Computed values

When cinnabar-type mercury monoxide is calculated with r2SCAN+rVV10 (remark: doubtful), the calculated largest Eg near the Fermi energy is 1.567 eV and the calculated HOMO-LUMO gap is 1.567 eV. In the lab, HgO (Pnma) shows a band gap of 2.2 eV (at an unstated temperature).
We ran PBEsol on an Ir_Ga center in rock-salt gallium mononitride (1-in-27 replacement) and found that its substitutional energy is 2.31 eV.
When the (110) WAlO₄ surface [C2/m] (thickness t = 4.8 Å) is calculated with HSE06, the surface energy per unit area is 1.35 J/m².
When TaPt₂Ni [F222] is calculated with PBEsol+DMFT, the largest paramagnetic-state d-shell local moment at long times is 0.043 μB, the max. d-shell μ_inst is 1.028 μB and the effective mass enhancement is 1.117.